## InN in F-43m
SevenNet-0 (machine-learned potential) results
atomic volume: 16.2 Å3/atom
expt.: InN (P63mc): volume 15.39 Å³/atom (diffraction)

## Na2SiO3 in Cmc21, No. 36
PBE results
atomic volume: 13.3 Å3/atom
expt.: volume 12.58 Å³/atom (diffraction)

## rubidium cobalt zinc fluoride (Rb3Co2ZnF9) in Cm, No. 8
PBE+U results
atomic volume: 15.3 Å3/atom

## aluminum gallium phosphide (AlGaP2) in P-4m2, No. 115
PBE results
atomic volume: 20.9 Å3/atom

## rutile TiO2 in P42/mnm, No. 136, +1.5% biaxial strain in the (110) plane
Buckingham (force field) results
atomic volume: 10.4 Å3/atom
expt.: unstrained TiO2 (P42/mnm): volume 10.41 Å³/atom (diffraction)

## ZrTi7Co8 intermetallic in I4/mmm, No. 139
PBE results
atomic volume: 13.6 Å3/atom

## hafnium zirconium oxide (HfZr3O8) in Cmmm, No. 65
PET-MAD-S 1.6+D3(BJ) (machine-learned potential) results
atomic volume: 12.7 Å3/atom

## SnGe7 in P3m1
PBE results
atomic volume: 25.4 Å3/atom

## magnesium cadmium telluride (MgCdTe2) in P-4m2, No. 115, +2.4% uniaxial strain along [001]
PBE+D3(BJ) results
atomic volume: 34.5 Å3/atom

## scandium cobalt silicide (ScCoSi) in Pnma, No. 62, -0.75% uniaxial strain along [100]
MACE-MPA-0 (machine-learned potential) results
atomic volume: 14.5 Å3/atom

## In4PAs2Sb in P3m1, No. 156
r2SCAN results
atomic volume: 29.4 Å3/atom

## WMoS2Se2 in P-6m2, +3% biaxial strain in the (0001) plane
rev-vdW-DF2 results
atomic volume: 20.4 Å3/atom